{"compound": "double perovskite Ba₂YTaO₆", "space_group": "Fm3̄m", "method": "B3LYP", "remark": "of the electrons alone, at long wavelengths", "refraction index": 2.00, "Δn": 0.000}
{"compound": "chalcopyrite CuAlS₂", "method": "PBEsol", "C33 [GPa]": 124, "C44 [GPa]": 49.8, "C66 [GPa]": 49.0}
{"compound": "RbBi2", "space_group": "Fd-3m", "method": "PBE+D3", "longitudinal sound speed [km/s]": 2.44, "transverse speed of sound [km/s]": 1.18, "Debye temperature [K]": 119, "lab value": "Debye temperature = 127 K (single crystal, calorimetric, low-temperature specific heat)"}
{"compound": "cubic Laves phase LaAl2", "space_group": "Fd-3m", "method": "AM05", "C33 [GPa]": 151, "C44 [GPa]": 44.8, "C66 [GPa]": 44.8}
{"compound": "Ni₂HfGa intermetallic", "space_group": "Fm3̄m", "method": "r2SCAN+rVV10", "net magnetization [μB/atom]": 0.0}
{"compound": "Dy₄GaSbS₉", "space_group": "Aea2", "method": "LDA", "E_f [eV/atom]": -1.6}
{"compound": "NaGe₃P₃", "space_group": "Pmc2₁", "method": "HSEsol", "E_f [eV/atom]": -0.2}
{"compound": "downeyite (SeO₂)", "method": "HSEsol", "average volume per atom [Å^3/atom]": 14, "lab value": "volume = 14.65 Å³/atom (173 K, diffraction)"}
{"compound": "β-SrCN₂", "system": "geometry optimized with r2SCAN", "method": "PBE0", "calculated E_g (direct) [eV]": 6.12}
{"compound": "CaCu5-type LaNi₅", "method": "B3LYP", "Ni spin moment [μ_B]": 0.64}
{"compound": "Sr₂SnS₃F₂", "space_group": "Pnma", "method": "r2SCANh", "calculated energy band gap [eV]": 3.2, "lab value": "Sr2SnS3F2 (orthorhombic): band gap = 3.06 eV"}
{"compound": "Gd₂CuO₄ (gadolinium copper oxide)", "space_group": "I4/mmm", "method": "BLYP", "E_f [eV/atom]": -2.7}
{"compound": "Fe3Al2Si4", "space_group": "Cmcm", "method": "PET-OMATPES (a learned potential that was trained on r2SCAN), at its own relaxed structure and not DFT's", "E_f [eV/atom]": -0.2}
{"compound": "zinc blende AlAs", "method": "r2SCAN0", "TO phonon frequency at Γ [cm⁻¹]": 367, "lab value": "zone-centre TO phonon = 360.9 cm⁻¹ (Raman)"}
{"compound": "alpha-GaN", "method": "SCAN", "calculated E_g (direct) [eV]": 2.26, "lab value": "band gap = 3.34 eV"}
{"compound": "wurtzite AlN", "space_group": "P63mc", "method": "r2SCAN", "binding energy per atom relative to free atoms [eV/atom]": 5.82, "lab value": "cohesive energy = 5.76 eV per atom (heats of formation)"}
{"compound": "Gd₂O₃ (gadolinium oxide)", "space_group": "Ia3̄", "method": "vdW-DF-cx", "E_f [eV/atom]": -3.6, "lab value": "formation enthalpy = -433.9 kcal/mol (298 K, combustion calorimetry)"}
{"compound": "fcc Pt", "method": "optB86b-vdW", "net magnetization [μB/atom]": 0.0}
{"compound": "cubic perovskite SrGeO₃", "method": "r2SCAN0", "a [Å]": 3.772}
{"compound": "cubic BaSnO3", "space_group": "Pm-3m", "method": "r2SCANh", "average volume per atom [Å^3/atom]": 14, "lab value": "volume = 13.87 Å³/atom (diffraction)"}
{"compound": "PtTe (platinum telluride)", "space_group": "R3̄m", "method": "SCAN", "a [Å]": 3.933, "unit cell dimension c [Å]": 20.569, "lab value": "a = 3.953, c = 19.794 Å (single crystal, 200 K, single-crystal X-ray diffraction)"}
{"compound": "Cu2MnIn", "space_group": "Fm-3m", "method": "B3LYP", "E_f [eV/atom]": -0.1}
{"compound": "MnBr2", "space_group": "P-3m1", "method": "r2SCAN0", "Mn spin moment [μ_B]": 4.61, "lab value": "ordered moment = 5 μB (CdI2 type, for Mn)"}
{"compound": "karrooite (MgTi₂O₅)", "space_group": "Cmcm", "method": "rVV10", "E_f [eV/atom]": -3.2, "lab value": "formation enthalpy = -2509 kJ/mol (298 K, NIST-JANAF thermochemical tables)"}